Calculated properties

- S [P3_221, #154]: RS-DDH computed minimum vertical band gap 4.029 eV
- CsRb2At3 [P-3m1, #164], +0.5% biaxial strain parallel to (0001): HSE06 computed minimum vertical band gap 3.914 eV
- B4 ZnO, under uniaxial strain of +2% in the [11-20] direction, other dimensions fixed: HISS computed minimum vertical band gap 3.412 eV, E(ε) − E(0) 3.322 meV/atom, uniaxial normal stress (compression negative) 4.511 GPa; vs lab value: unstrained ZnO (P63mc): band gap = 3.37 eV (300 K)
- Ba3Mg2As4 [C2/m, #12], at 1.5 GPa: r2SCAN0 computed minimum vertical band gap 1.100 eV
- MgLa2TiO6 [C2/m, #12]: HSE06 computed minimum vertical band gap 5.059 eV
- BeMg3S3Se [R3m]: revM06 computed minimum vertical band gap 5.290 eV
- Cd2Zn5S4Se3 [R3m, #160]: B3LYP computed minimum vertical band gap 1.976 eV
- Rb2TeO3 [P321, #150], -0.75% biaxial strain parallel to (0001): HSE06 computed minimum vertical band gap 4.968 eV, E(ε) − E(0) 0.451 meV/atom, mean biaxial stress (tension positive) -0.398 GPa
- ZnPb3Sn2Te6 [C2/m]: PBEsol0+SOC computed minimum vertical band gap 0.796 eV
- chalcopyrite MgSiAs2 [I-42d], +1.5% biaxial strain in the (001) plane: v2-sregTM computed minimum vertical band gap 1.215 eV; vs lab value: unstrained MgSiAs2 (I-42d): band gap = 1.83 eV
- RbScO2 [I-42d, #122], keeping the RbAlO2 lattice: N12 computed minimum vertical band gap 4.682 eV
- GaAl3N4 [R3m, #160], keeping the InAl3N4 lattice: r²SCAN computed minimum vertical band gap 3.003 eV; vs lab value: GaAl3N4 (alloy, P63mc): band gap = 5.2 eV (film, doped, 295 K, photoluminescence)
- Cs3TeO4F [P-43m, #215]: HSE06 computed minimum vertical band gap 5.065 eV
- MgZn3Sn4As8 [P1]: r2SCAN+rVV10 computed minimum vertical band gap 0.476 eV
- GeSnO4 [P2_1/c, #14]: PBEsol0+SOC computed minimum vertical band gap 3.694 eV
- BaHfV2O8 [P-3m1, #164], +1% biaxial strain parallel to (10-10): TPSSh computed minimum vertical band gap 4.103 eV
- Rb2Ca2SbBi [P4mm], -1.5% uniaxial strain along [100]: LDA computed minimum vertical band gap 1.361 eV
- RbBrCl2 [R-3m, #166]: HSE06 computed minimum vertical band gap 4.069 eV, hole effective mass mh* harmonically averaged over directions 2.303 m0, G_VRH 3.82 GPa, Hill-averaged Young's modulus 10.23 GPa, elastic constant C11 14.64 GPa, elastic constant C12 9.54 GPa
- SrZn2P2 [P-3m1, #164], at 3 GPa: r²SCAN computed minimum vertical band gap 1.429 eV; vs lab value: SrZn2P2 (P-3m1) at ambient pressure: smallest direct gap = 1.89 eV (powder, diffuse reflectance)
- Mg3ZnGe2O8 [P-3m1, #164], keeping the Mg3ZnSi2O8 lattice: HSE06 computed minimum vertical band gap 5.394 eV
- MgHg2S3 [Cc, #9]: r2SCAN-L computed minimum vertical band gap 0.884 eV
- Li2YAlO4 [I-42m]: HSE03 computed minimum vertical band gap 6.839 eV
- Lu2In2GaN5 [R-3m, #166]: HSE06 computed minimum vertical band gap 2.403 eV
- LiTiRhSn [F-43m, #216]: evGW0@r2SCAN computed minimum vertical band gap 1.886 eV